DFT results

V5S4 (I4/m); LDA; formation energy per atom -1.11 eV/atom
cubic BP; r2SCAN; formation energy per atom -0.48 eV/atom [observed: formation enthalpy = -115 kJ/mol, or -0.598 eV per atom (give or take 0.024, from β-rhombohedral boron and white phosphorus, at 298 K, by fluorine combustion calorimetry)]
YCuW2O8 (P2/c); r2SCAN; formation energy per atom -2.46 eV/atom
ordered Mg0.5Hg0.5Te (P-4m2); r2SCAN+rVV10; formation energy per atom -0.58 eV/atom
monoclinic GaAlO3 (C2/m); r2SCAN; formation energy per atom -2.70 eV/atom
Zr3Mo8SiO32 (C2); r2SCANh; formation energy per atom -2.38 eV/atom
ScTi (Pbcm); r2SCAN; formation energy per atom 0.05 eV/atom
Ba3Ga2O6 (Ccce); r2SCAN; formation energy per atom -2.56 eV/atom
CrTiSe4 (P2/m); r2SCAN; formation energy per atom -0.97 eV/atom
La10Pb3Sb3 (P-62m); r2SCAN+rVV10; formation energy per atom -0.96 eV/atom
HeNi48N16 (P312), no spin; r2SCAN; formation energy per atom 0.09 eV/atom
CaLa7Ta8O8N16 (P1); HSE06; formation energy per atom -1.97 eV/atom
Sb4S3 (R-3m); r2SCAN+rVV10; formation energy per atom -0.15 eV/atom
MgPtP (Pnma), ISPIN = 1; r2SCAN; formation energy per atom -0.70 eV/atom
CsVWO6 (Imma); r2SCAN; formation energy per atom -2.44 eV/atom
Ba2CaSi4B2O14 (I-42m); PBE0; formation energy per atom -3.02 eV/atom